CaI2·H2O (Imm2) by r2SCAN+rVV10 → calculated band gap 3.62 eV
Th3In5 (Cmcm) by DFT-r2SCAN → calculated band gap 0.00 eV
BaSi2O5 (barium disilicate) (Pmn21), no spin by DFT-r2SCAN → calculated band gap 5.53 eV
ordered Ga0.5Al0.5Br2 (Pnna) by DFT-HSE06 → calculated band gap 4.74 eV
BaAl2Se4 (P4/nbm) by r2SCAN+rVV10 → calculated band gap 3.48 eV
Sr2AsH (R-3m) by G0W0 with spin-orbit coupling → calculated band gap 2.23 eV
TeCl2 (tellurium dichloride) (P21/m) by DFT-HSE06 → calculated band gap 1.46 eV
CaMgCd4 (F-43m) by DFT-PBEsol → calculated band gap 0.00 eV
beta-copper mercury iodide (I-42m) by DFT-HSE06 → calculated band gap 1.78 eV; vs experiment: Cu2HgI4 (I-42m): band gap = 1.96 eV (film, optical measurement)
Zr2PNI2 (P21/m) by DFT-HSE06 → calculated band gap 1.21 eV
Na2SrSbH (I4/mcm) by r2SCAN+rVV10 → calculated band gap 0.64 eV
CaSiC (Cmcm) by r2SCAN+rVV10 → calculated band gap 0.00 eV
C15 LaRh2 by DFT-PBE → calculated band gap 0.00 eV; vs experiment: band gap = 0 eV (a metal, no gap)
MgAlGe (P4/nmm) by DFT-r2SCAN → calculated band gap 0.00 eV
CsBaSb (Pnma) by r2SCAN+rVV10 → calculated band gap 1.63 eV
Tl3VSe4 (I-43m) by evGW0 → calculated band gap 2.68 eV